Task: estimate the HSE06 result for NaCu2VS4 (P-42m) (on the lattice of NaCu2VSe4) (remark: doubtful).
Answer: orientationally averaged effective hole mass (harmonic average) 0.825 m_0

Q: What does r2SCAN give for Co2LiSbSe4 (I-42m, no. 121) ((001)-plane biaxial strain: -1.5%)?
A: The ε⊥ (normal to the (001) plane) is 2.033 %.

Q: What does MACE-MPA-0 (machine-learned potential) give for Al2Cu2Ru (I4/mmm, no. 139)?
A: The ΔHf is -0.45 eV per atom.

Task: estimate the HISS result for GaMgRu (Amm2, no. 38).
Answer: near-Fermi-level density of states (DOS, window half-width ≈ 0.2 eV) 0.255 states/eV per atom

Q: What does r2SCAN+SOC give for Ge6HfNi6 (P6/mmm, no. 191) ((0001)-plane biaxial strain: +0.75%)?
A: The near-Fermi-level density of states (DOS, window half-width ≈ 0.4 eV) is 0.548 states/eV per atom, the ΔE vs. the undeformed cell is 1.389 meV/atom and the mean in-plane normal stress in the tension-positive convention is 2.210 GPa.

Task: estimate the rev-vdW-DF2 result for MgIn2S4 (P63mc) (+0.5% uniaxial strain along [1-100]).
Answer: calculated direct band gap 0.517 eV

Q: What does rVV10 give for CS14 (R-3m, no. 166)?
A: The lowest zone-center optical phonon frequency (negative if imaginary) is 34.98 cm-1.

Task: estimate the PET-OMat-S (machine-learned potential) result for Mg3N2 (R-3c, no. 167).
Answer: ΔHf -0.74 eV per atom
In experiments on Mg3N2 (Ia-3), the formation enthalpy is -460.66 kJ/mol (298 K).

Q: What does PET-OMat-S (machine-learned potential) give for B4Co3Fe4Mn (Amm2, no. 38)?
A: The K0 is 232 GPa.

Q: What does PBEsol give for Pt7In (Fm-3m)?
A: The V/N is 15.4 A^3/atom.

Task: estimate the vdW-DF result for Hg3PbSSe3 (P3m1, no. 156) ((0001)-plane biaxial strain: -4.5%).
Answer: ΔE vs. the undeformed cell 25.38 meV/atom and mean in-plane normal stress in the tension-positive convention -2.686 GPa

Task: estimate the SevenNet-0 (machine-learned potential) result for CaCd2P2 (P-3m1, no. 164).
Answer: V/N 22.9 A^3/atom
Experiment gives it a volume of 22.28 Å³/atom (diffraction).